First-principles data

* W2GeSi3 in P4mm, (110) surface, 9.2 Å film: r2SCAN work function 4.4 eV
* B3SbAs2 in Imm2, (010) surface, 5.2 Å film: SCAN work function 5.2 eV
* NiFe in P-6m2, no. 187, (11-20) slab, 8.6 Å thick: PBEsol work function 4.4 eV
* SnCuO2 in P4mm, sheet, 2 layers: r²SCAN+D3(BJ) (remark: doubtful) work function 5.2 eV
* fcc palladium, (111) slab, 6.7 Å thick: PBE work function 5.3 eV; vs observed: work function = 5.67 eV ((111) face, from a review of measurements)
* SnGe in R-3m, no. 166, (0001) slab, H-terminated 14.1 Å slab: PBEsol work function 4.5 eV
* CoPdNi in P3m1, no. 156, (11-20) slab, 6.5 Å thick: vdW-DF2 work function 4.5 eV
* ThCd2, thin (11-20)-oriented layer, around 8 angstroms thick, outermost thorium swapped out for yttrium: PBEsol work function 4.0 eV